First-principles data

| Crystal | Symmetry | System | measured | Functional | Remark | VBM depth below vacuum [eV] |
|---|---|---|---|---|---|---|
| Li4OI2 | No. 139 | isolated sheet, 2 layers thick | - | PBE+D3(BJ) | - | 5.99 |
| GaAs | - | (110) surface, film 18.3 angstroms in thickness | ionisation energy 5.5 eV (zinc blende, single crystal, (110) face, cleaved in UHV) | PBE | - | 4.90 |
| ordered CdS0.2Te0.8 | No. 160 | (11-20) surface, film 9.2 angstroms in thickness | - | PBE | - | 5.43 |
| Na2LiGaAs2 | No. 64 | (110) surface, film 4.6 angstroms in thickness | - | PBE+D3 | - | 3.58 |
| TlSe | I4/mcm | (101) surface, 5.2 Å film | - | PBE | - | 4.49 |
| VSnS4 | C2/m | sheet, 2 layers | - | r2SCAN+rVV10 | - | 6.40 |
| BiSbTe3 | - | neutral point defect Bi_Sb in a sheet, 20-atom supercell | - | LDA | - | 5.39 |
| wurtzite MgTe | - | (10-10) surface, film 11.9 angstroms in thickness | - | PBE | - | 5.80 |
| KLaTiO4 | No. 129 | (100) surface, film 5.7 angstroms in thickness | - | r2SCAN | - | 4.42 |
| ordered Cd0.4Zn0.6S | No. 160 | (11-20) surface, film 3.9 angstroms in thickness | - | AM05 | - | 6.19 |
| NaHS | - | thin (100)-oriented layer, ~11 Å thick, indexed on the ordered crystal's axes | - | PBEsol | - | 4.98 |
| h-BN-type MgO | - | (11-20) surface, film 8.8 angstroms in thickness | MgO (Fm-3m): ionisation energy 6.7 eV (MIES) | LDA | - | 5.47 |
| SnSi2Ge3 | No. 44 | (010) surface, H-capped slab of thickness 6.1 Å | - | HSE06@PBE | - | 4.58 |
| ordered In0.75Ga0.25Se | No. 8 | isolated sheet, thickness 1 layer | - | PBEsol+D3(BJ) | doubtful | 6.04 |
| ZnS | - | thin (110)-oriented layer, around 10 angstroms thick, outermost sulfur swapped out for oxygen | - | LDA | - | 5.77 |
| Li2GeWO6 | No. 148 | (11-20) surface, film 7.6 angstroms in thickness | - | revPBE | - | 7.08 |
| ordered GeS0.5Te0.5 | No. 8 | (010) surface, film 6.0 angstroms in thickness | - | LDA | - | 4.96 |
| 1T-SnSe2 | P-3m1 | sheet, 1 layer | - | r2SCAN+rVV10 | - | 6.34 |
| Sn3Se2Te | No. 164 | (11-20) surface, film 8.7 angstroms in thickness | - | PBE | - | 4.63 |
| ZnSe | - | (110) surface, film 6.0 angstroms in thickness | ionisation energy 6.82 eV ((110) face) | PBEsol+D3(BJ) | - | 5.74 |
| CuPt-ordered GaP0.5As0.5 | - | (11-20) surface, film 8.0 angstroms in thickness | - | HSE06@PBE | - | 5.36 |
| InBNP | No. 160 | (11-20) surface, film 8.5 angstroms in thickness | - | PBE | - | 4.78 |
| ZrGe2SiO8 | No. 65 | (010) surface, film 9.6 angstroms in thickness | - | PBE | - | 6.81 |
| La2GeBr2 | No. 166 | isolated sheet, thickness 1 layer | - | BLYP+D3 | - | 4.41 |
| FeC2N2Te2 | No. 12 | isolated sheet, 2 layers thick | - | LDA | doubtful | 4.59 |
| ordered Cd0.5Zn0.5Te | No. 156 | (11-20) surface, film 8.8 angstroms in thickness | - | PBEsol | - | 5.39 |
| MoSeTe | No. 164 | isolated sheet, 4 layers thick | - | PBE+D3(BJ) | - | 4.10 |
| KCuS2 | Cmcm | (100) surface, 5.4 Å film | - | PBEsol | - | 4.50 |
| Al2CS | R3m | (11-20) surface, 3.4 Å film | - | HSEsol | - | 5.34 |
| CdHg2Te3 | P3m1 | (11-20) surface, 6.9 Å film | - | LDA | - | 5.25 |
| HfTiO4 | Pc | (010) surface, 9.4 Å film | - | PBE | - | 7.58 |
| GeSb2Se2Te2 | R3m | sheet, 1 layer | - | MS2 | doubtful | 5.15 |